PbSrHfTiO6 (F-43m, no. 216), on the lattice of PbSrHfZrO6; GGA-PBEsol; theoretical minimum direct band gap 2.358 eV
ScN (scandium nitride) (P6_3/mmc, no. 194), started as NiAs type; r2SCANh; theoretical minimum direct band gap 1.037 eV; vs expt.: ScN (rock-salt, Fm-3m): smallest direct gap = 2.1 eV
Hf2TiS6 (hafnium titanium sulfide) (P-3m1, no. 164), +1.6% biaxial strain in the (0001) plane; PBE+D3(BJ); theoretical minimum direct band gap 0.314 eV
Cu2InGaO4 (copper indium gallium oxide) (P-3m1, no. 164); WC; theoretical minimum direct band gap 0.984 eV
W2TeO9 (Cmmm, no. 65), -3.6% uniaxial strain along [100], other dimensions held; HSE06@PBE; theoretical minimum direct band gap 3.132 eV
In4Se3S (P3m1, no. 156); PBE0@PBE; theoretical minimum direct band gap 1.829 eV
K2Na2H4SeS3 (Cm, no. 8), +6.75% shear strain between [100] and [010]; r²SCAN; theoretical minimum direct band gap 3.466 eV
Al2InGaO6 (aluminum indium gallium oxide) (P-6m2, no. 187); HSE06@PBE; theoretical minimum direct band gap 3.398 eV
SnGe2Si2 (R3m, no. 160); r2SCANh; theoretical minimum direct band gap 0.466 eV
HfZr3O8 (hafnium zirconium oxide) (I-42m, no. 121), -0.8% biaxial strain in the (110) plane; GGA-PBE; theoretical minimum direct band gap 4.189 eV
K2S3 (Cmc21), +1.5% biaxial strain in the (001) plane; HSE06@PBE; theoretical minimum direct band gap 2.392 eV
Sn3SO6 (Cmcm, no. 63); HSE06@PBE; theoretical minimum direct band gap 3.469 eV
BiSbSeTe2 (R3m, no. 160), +2.4% uniaxial strain along [0001]; HSE06@PBE; theoretical minimum direct band gap 0.209 eV
Ag2MgHgAs2S6 (P1, no. 1), +1.5% uniaxial strain along [100]; mBJ; theoretical minimum direct band gap 2.216 eV
PbZn3S4 (lead zinc sulfide) (R3m, no. 160); r²SCAN; theoretical minimum direct band gap 1.515 eV
GaAl3N4 (gallium aluminum nitride) (Cm, no. 8); HSE06@PBE; theoretical minimum direct band gap 4.855 eV; vs expt.: Al0.75Ga0.25N (alloy, wurtzite, P63mc): band gap = 5.25 eV (film, 300 K, deep-UV photoluminescence)